Compound; Symmetry; System; Method; Remark; Result; experimental value
C5H4Br2OS2; #15; at 2 GPa; rVV10; without LO-TO splitting; maximum zone-center phonon frequency (no LO-TO splitting) 3129 cm^-1; -
NbWS4; R3m; -; GFN1-xTB (tight binding); doubtful: it relaxed to a cell whose proportions differ from the given one's by over 8%; N(E) within ~0.2 eV of E_F 0.736 states/eV per atom; -
InCuTiCl6; #149; -; PBEsol; -; "volumetric mass density 3.254 g/cc; mean nearest-neighbour (NN) spacing 2.442 angstrom; a-axis lattice constant 6.301 angstrom; ⟨d_NN⟩ (Cu site, 6-fold coordination) 2.460 angstrom"; -
MgPb3Se2Te2; R3m; -; AK13; -; calculated band gap 1.43 eV; -
Ru3Ni2Cu; #156; -; TM; doubtful: it includes the strain energy of another functional's geometry; heat of formation 0.15 eV/atom; -
wurtzite CdTe; P63mc; +1.6% biaxial strain in the (10-10) plane; r2SCAN; -; conduction-band effective mass 0.09 mₑ; unstrained CdTe (zincblende, F-43m): electron mass = 0.1 m_e (300 K)
Hg3STe2; #44; -; vdW-DF2; -; atomic volume 37.0 Å^3/atom; -
Ti3C2Si; P63/mmc; at 1.5 GPa; HSE06; -; atomic volume 11.7 Å^3/atom; Ti3C2Si (P63/mmc) at ambient pressure: volume = 11.89 Å³/atom (diffraction)
UFe6Ge6; #191; -; HSE06; -; calculated band gap 0.00 eV; -
Zn3SeTe2; #15; -; MACE-MPA-0 (machine-learned potential); -; incompressibility 36 GPa; -
Pt5Au; #189; -; optB88-vdW; -; atomic volume 16.3 Å^3/atom; -
RbKNaAs; P63mc; -; LC-ωPBE; -; calculated E_g^dir 4.708 eV; -
Ga2SiGeO6; P31m; -; SevenNet-0 (machine-learned potential); -; atomic volume 12.6 Å^3/atom; -
MgSc2GeO6; #187; -; HSE06; -; "a-axis lattice constant 3.384 angstrom; c lattice constant 11.23 angstrom; volumetric mass density 4.218 g/cc; mean nearest-neighbour (NN) spacing 1.924 angstrom"; -
KCo2S2; I4/mmm; -; HSE06; -; heat of formation -0.92 eV/atom; -
Cr3Nb4N7; #166; at 6 GPa; r2SCAN; -; atomic volume 9.9 Å^3/atom; -
AuHg4; I4/mmm; -; PBEsol; -; N(E) within ~0.2 eV of E_F 0.401 states/eV per atom; -
Fe2PtPd4Ni5; #6; +2.25% biaxial strain in the (001) plane; LDA (VWN); -; net spin moment 0.89 Bohr magnetons per atom; -
C4H8N2O3; #4; at 2 GPa; SCAN; -; conduction-band effective mass 2.69 mₑ; -
CoNi4Au3; #65; -; EAM (force field); without LO-TO splitting; maximum zone-center phonon frequency (no LO-TO splitting) 226 cm^-1; -
Pb3SnSSe3; #8; -; MACE-MPA-0 (machine-learned potential); -; lowest ω_opt(Γ) (< 0 if imaginary) 15.88 cm^-1; -
RuSb; Pnma; -; r2SCAN; -; "a-axis lattice constant 5.875 angstrom; lattice constant b 3.822 angstrom; c lattice constant 6.593 angstrom; volumetric mass density 9.998 g/cc; mean nearest-neighbour (NN) spacing 2.620 angstrom; smallest first-neighbour distance of antimony 2.620 angstrom"; a = 5.961, b = 3.702, c = 6.58 Å (diffraction, on the paper's own axes)
Fe2CoGe; F-43m; -1% uniaxial strain along [001]; PBEsol+DMFT; -; "long-time d-shell moment in the paramagnet (maximum over sites) 2.443 μB; maximum equal-time d-shell moment 2.673 μB"; -
CoAu5; #123; -0.75% biaxial strain in the (001) plane; EAM (force field); -; "total energy per atom referenced to zero strain 0.523 meV atom⁻¹; avg. in-plane stress (+ = tension) -0.721 GPa"; -